DFT results

PET-OMAD-S (machine-learned potential) run on ZrAgAl (space group I4mm) finished: volume = 17.7 Å³ per atom
vdW-DF-C09 run on Sr3CaPt2Pd (space group R3m) finished: density of states within about 0.4 eV of the Fermi level = 0.315 states/eV per atom, energy of mixing from Ca4Pt2Pd and Sr4Pt2Pd in the R-3m structure = 17.75 meV/atom
PET-MAD-S 1.6 (machine-learned potential) run on AgCd (space group Pm-3m) finished: volume = 18.8 Å³ per atom [lab value: volume = 18.46 Å³/atom (diffraction)]
PET-MAD-S 1.6 (machine-learned potential) run on BaZn3Ga (space group I4mm), (100)-oriented surface, 4.5 Å thick film finished: surface energy = 0.81 J/m²
HSE06 hybrid DFT run on Na3Ca3InP4 (space group P6_3mc), neutral calcium vacancy, simulation box of 44 atoms (remark: doubtful: differences from other cells or methods may come from unequal k-meshes, smearings or other settings) finished: theoretical widest gap near the Fermi level = 1.613 eV
HSE06 hybrid DFT run on MoPt7 (space group I4/mmm), neutral molybdenum vacancy, simulation box of 40 atoms finished: density of states within about 0.4 eV of the Fermi level = 0.825 states/eV per atom
r2SCAN+D3(BJ)-ATM run on VCu8 (space group I4/mmm) (remark: not the ground state; doubtful: it includes the strain energy of another functional's geometry) finished: energy of formation = 0.09 eV per atom
DFT (PBEsol) run on IrCo2Ni3Si6 (space group Pmm2), neutral nickel vacancy (site 1 of 3), 48 atoms per supercell, pure elements as reference finished: defect formation energy = 1.49 eV
r2SCAN meta-GGA run on Sr3CaFe4O12 (space group P4/mmm), ruthenium-for-iron substitution, 1 of 8 replaced finished: lattice constant a = 5.433 Å, lattice constant c = 7.658 Å, mean distance from the doped site to its 6 nearest neighbours = 1.931 Å, change in volume per atom = 2.371 %
HSE06 hybrid DFT run on Na5HCl4 (space group I4/mmm), (100) surface, 7.8 Å film finished: surface energy = 0.31 J/m²
vdW-DF2 run on Ti8C2N3 (space group C2/m) finished: density of states within about 0.4 eV of the Fermi level = 0.562 states/eV per atom
r2SCAN meta-GGA run on Hf3Zr3C2N4 (space group P3m1), phosphorus-for-carbon substitution (next to 6 Zr), 1 of 6 replaced finished: density of states within about 0.4 eV of the Fermi level = 0.264 states/eV per atom
HSE06 hybrid DFT run on TiRh8, slab cut parallel to the (110) plane, approx. thickness: 11 Å, orientation: {100} (parent cubic basis) finished: work function = 4.74 eV
r2SCAN+D3(BJ) run on K2Cu3Se4O12 (space group P-1), phosphorus-for-oxygen substitution (site 5 of 6), 1 of 24 replaced finished: net spin moment of the cell = 7 μB, largest spin moment on one atom = 0.723 μB
HSE06 hybrid DFT run on Sc5Bi4Se (space group I4/mmm), (110)-oriented surface, 11.7 Å thick film finished: work function = 3.80 eV
r2SCAN meta-GGA run on NbRu5NiAl5 (space group I-4m2), neutral aluminum vacancy (site 2 of 3), simulation box of 24 atoms finished: density of states within about 0.4 eV of the Fermi level = 0.559 states/eV per atom
DFT-LDA run on Nb2W2S5Te3 (space group P3m1), neutral S-on-Te antisite (site 2 of 3), 36-atom cell, from the pure elements (remark: doubtful: it includes the strain energy of another functional's geometry) finished: defect formation energy = -1.40 eV
OFR2 run on Mg2Si (space group Pnma), Sn substituting for Mg (12-fold site), 1 in 16 (remark: doubtful: it includes the strain energy of another functional's geometry) finished: substitution energy = 0.86 eV
r2SCAN meta-GGA run on Sc5Si3 (space group P63/mcm), Bi substituting for Si, 1 in 12 finished: density of states within about 0.4 eV of the Fermi level = 0.618 states/eV per atom
DFT (PBEsol) run on SnGe5Si8 (space group Cm), neutral germanium vacancy (next to 1 Ge, 1 Si and 2 Sn), 42 atoms per supercell, pure elements as reference finished: defect formation energy = 1.56 eV
r2SCAN meta-GGA run on UBi2O6 (space group P-3m1), (11-20)-oriented surface, 5.8 Å thick film finished: theoretical band gap = 1.84 eV
DFT (PBEsol) run on Sc2CoGa (space group Fm-3m) (remark: not the ground state) finished: density of states within about 0.4 eV of the Fermi level = 0.656 states/eV per atom, spin polarisation near the Fermi level = 0.46 %, largest spin moment on one atom = 0.338 μB
SevenNet-l3i5 (machine-learned potential) run on Ti6InBi (space group Pm-3), neutral bismuth on the titanium site, 32 atoms per supercell, pure elements as reference finished: defect formation energy = 1.17 eV
MS-PBEl run on BaZrO3 (BZO) (space group I4/mcm), tantalum-for-zirconium substitution, 1 of 8 replaced (remark: doubtful) finished: net spin moment of the cell = 0.257 μB, largest spin moment on one atom = 0.062 μB
r2SCAN meta-GGA run on LaCu10In (space group Pmmm), neutral Cu vacancy (site 4 of 5), 24-atom cell finished: density of states within about 0.4 eV of the Fermi level = 0.397 states/eV per atom
r2SCAN meta-GGA run on reidite (ZrSiO4) (space group I41/a) finished: shear modulus (Hill average) = 116.4 GPa, Young's modulus (Hill average) = 301.9 GPa, elastic constant C11 = 450.3 GPa, elastic constant C12 = 196.6 GPa, elastic constant C13 = 156.4 GPa, elastic constant C33 = 339.9 GPa [lab value: ZrSiO4 (phase not stated): shear modulus = 109 GPa (isotropic average); ZrSiO4 (zircon, I41/amd): Young's modulus = 210 GPa (ceramic, sintered, 5-15% porosity)]
PET-OMAD-S (machine-learned potential) run on fluorite-type AuIn2, yttrium-for-gold substitution, 1 of 8 replaced finished: substitution energy = 1.53 eV
DFT (PBEsol) run on MgCd2SSe2 (space group Cmc2_1) finished: bulk modulus = 53 GPa
r2SCAN+SOC run on SrLa7 (space group Immm), (010)-oriented surface, 11.4 Å thick film finished: density of states within about 0.2 eV of the Fermi level = 1.398 states/eV per atom
r2SCAN meta-GGA run on Ga8P3As5 (space group Cm), Se substituting for P (site 3 of 3), 1 in 6 finished: lattice constant a = 25.95 Å, lattice constant b = 3.997 Å, lattice constant c = 6.885 Å, mean distance from the doped site to its 4 nearest neighbours = 2.556 Å, change in volume per atom = 2.078 %
sX-LDA run on SrPb3Zr4Se12 (space group Pm) finished: theoretical band gap = 1.10 eV
DFT (PBEsol) run on FeRhCu2 (space group I-4m2), (100)-oriented surface, 5.5 Å thick film finished: density of states within about 0.2 eV of the Fermi level = 0.844 states/eV per atom, spin polarisation near the Fermi level = -54.74 %, largest spin moment on one atom = 3.159 μB